Computed values

Compound; Symmetry; Case; measured; Theory; Remark; Result
Cd1 Ge2 O7 Sn1; C2; +2% axial strain along [100] at fixed cross-section; -; LAK; -; hole mass (harmonic mean over directions) 2.538 m_e
Al6 Pd1 Zn1; Pmmm; -; -; PET-MAD-S 1.6 (machine-learned potential); -; "shear modulus (Hill average) 43.88 GPa; Young's modulus (Hill average) 114.0 GPa"
Cu1 Ni1; Cmmm; pressurized to 12 GPa; -; DFT (PBE); doubtful; density of states within about 0.2 eV of the Fermi level 0.841 states/eV per atom
RhCu2Al3; Fmm2; -; -; DFT (PBE); doubtful: it includes the strain energy of another functional's geometry; formation energy -0.28 eV/atom
Cd1 Mo1 O6 Se1; -; ultrathin sheet, strained +1.5% along both in-plane axes; -; DFT (LDA); -; ionization energy 8.70 eV
As3 Ga1 In3 Sb1; Pm; biaxially strained by -2.25% in the (001) plane, cell otherwise fixed; -; DFT (PBE); -; "mean distance to the nearest neighbour 2.587 Å; shortest distance from As to its first shell of neighbours 2.487 Å; longest distance from As to its first shell of neighbours 2.723 Å"
Ba2 O6 Ti1 Zr1; P4mm; biaxially strained by -1.2% in the (001) plane; -; DFT (PBE); -; "energy relative to the unstrained cell 3.212 meV/atom; mean in-plane stress, positive in tension -2.861 GPa"
Ge2 Si1 Sn1; Pmm2; biaxially strained by -3% in the (010) plane; -; DFT (r2SCAN); -; "lattice constant a 4.001 Å; lattice constant b 4.214 Å; lattice constant c 17.01 Å; density 5.074 g/cm³; mean distance to the nearest neighbour 2.464 Å; shortest distance from Sn to its first shell of neighbours 2.530 Å"
Cd1 Hg1 Te2; P3m1; pressurized to 2 GPa; -; DFT (LDA); -; change in volume -3.854 %
Hf3 S4 Se2; P-1; -; -; r²SCAN+D3(BJ); doubtful; mean electron effective mass 0.56 m_e
SrNi2As2; I4/mmm; -; -; DFT (LDA); -; density of states within about 0.2 eV of the Fermi level 0.642 states/eV per atom
Cr3Te; Fm-3m; -; -; PET-OMat-S (machine-learned potential); -; formation energy 0.40 eV/atom
Mg3Sb2; P-3m1; -2.25% biaxial strain in the (0001) plane; unstrained Mg3Sb2 (P-3m1): volume = 26.18 Å³/atom (diffraction); DFT (LDA); -; volume 24.3 Å³/atom
Co1 Mn1 O6 Sr2; Fm-3m; -; -; DFT (PBE); -; "density of states within about 0.2 eV of the Fermi level 0.753 states/eV per atom; spin polarisation near the Fermi level -15.34 %; largest spin moment on one atom 2.758 μB"
Ge3 Si1; R-3m; biaxially strained by +3% in the (0001) plane; -; DFT (PBEsol); -; strain normal to the (0001) plane -1.139 %
Cu1 Li2 Na1 Se4 Ti1; P-42m; pressurized to 1 GPa; -; DFT (PBE); -; volume 24.4 Å³/atom